Simulation summary

KAgLa₂S₄ [Cmcm, orthorhombic] | r2SCAN+D3 | magnetic moment: 0.0 μB/atom
Co8O9 [Cm] | r2SCAN+U | calculated least direct gap: 0.88 eV
V2SBr4 [C2/c] | r2SCAN+U+rVV10 | calculated least direct gap: 1.03 eV
post-perovskite Mn₂O₃ | r2SCAN+rVV10 | volume: 9 Å³/atom [measured: Mn2O3 (Ia-3): volume = 10.45 Å³/atom (diffraction)]
LiYbAs [Pnma, orthorhombic] | DFT (r2SCAN) | density: 7.10 g/cm³ | energy above competing phases: -44 meV/atom | cohesive energy: 3.36 eV/atom | states at Fermi level: 0.19 per eV per atom
BaPb(CO₃)₂ [Pm, monoclinic], gap: HSE06, wavelength: 589, thickness: 500 | r2SCAN+rVV10 | calculated Kane energy of the transition across the least direct gap: 0.04 eV
CsOH [Cmc2₁, orthorhombic] | r2SCAN+rVV10 | density: 4.66 g/cm³ | energy above competing phases: -172 meV/atom | cohesive energy: 3.45 eV/atom
Li2Mo3Se4 [P1] | hybrid DFT (HSE06) | calculated band gap: 2.0 eV
USi [Imma, orthorhombic] | DFT (PBE) | formation energy: -0.4 eV/atom [measured: USi (phase not stated): formation enthalpy = -19.2 kcal/mol, or -0.416 eV/atom (298 K)]
Hf₉Zr₄Fe₂₃ [P31m, trigonal] | DFT (r2SCAN) | formation energy: -0.2 eV/atom
Li2TeI6 [R-3] | optB86b-vdW | magnetic moment: 0.0 μB/atom
brannerite-type CdV₂O₆ [C2/m, monoclinic] | r2SCAN+rVV10 | shear modulus: 50.3 GPa